With optB86b-vdW, we obtain for MgCu₃ (space group Pm3̄m) a Poisson's ratio (Voigt–Reuss–Hill average) of 0.318, a speed of sound (longitudinal, polycrystalline) of 4.892 km/s, a polycrystalline transverse sound velocity of 2.530 km/s and a θD from the mean sound velocity of 357.4 K.

With HSE06, we obtain for AlCu₂ (space group I4/mmm) (lattice fixed to that of Ni₂Al) (remark: doubtful) a Poisson's ratio (Voigt–Reuss–Hill average) of 0.357 and a speed of sound (longitudinal, polycrystalline) of 6.228 km/s.

Calculations on RuMo₇ (space group Im3̄m) (lattice fixed to that of V₇Ru) with r²SCAN yield a Poisson's ratio (Voigt–Reuss–Hill average) of 0.343, a speed of sound (longitudinal, polycrystalline) of 7.831 km/s, a polycrystalline transverse sound velocity of 3.826 km/s and a θD from the mean sound velocity of 541.1 K.

Calculations on ScNiSb (space group F-43m) (on the lattice of LuNiSb) with AM05+U yield a Poisson's ratio (Voigt–Reuss–Hill average) of 0.209, a speed of sound (longitudinal, polycrystalline) of 4.935 km/s, a polycrystalline transverse sound velocity of 2.992 km/s and a θD from the mean sound velocity of 367.6 K.

With HSE06, we obtain for NaCl-type gallium(III) nitride a Poisson's ratio (Voigt–Reuss–Hill average) of 0.230, a speed of sound (longitudinal, polycrystalline) of 7.949 km/s, a polycrystalline transverse sound velocity of 4.710 km/s and a θD from the mean sound velocity of 738.0 K. In the lab, GaN (P63mc) shows a Poisson's ratio of 0.18 (single crystal, 298 K), a longitudinal speed of sound of 7.8 km/s (from the single-crystal elastic constants), a transverse speed of sound of 4.44 km/s (from the single-crystal elastic constants) and a Debye temperature of 600 K (298 K).

Calculations on Mn7Fe (space group Fm-3m) with r²SCAN yield a Poisson's ratio (Voigt–Reuss–Hill average) of 0.277, a speed of sound (longitudinal, polycrystalline) of 7.541 km/s, a polycrystalline transverse sound velocity of 4.189 km/s and a θD from the mean sound velocity of 635.4 K.

With BEEF-vdW, we obtain for cubic NO2 (space group Im-3) a Poisson's ratio (Voigt–Reuss–Hill average) of 0.270.

With GGA-PBEsol, we obtain for SrCu3Si4O12 (space group Im-3) (remark: doubtful: two programs disagree under PBEsol) a Poisson's ratio (Voigt–Reuss–Hill average) of 0.231 and a speed of sound (longitudinal, polycrystalline) of 9.211 km/s.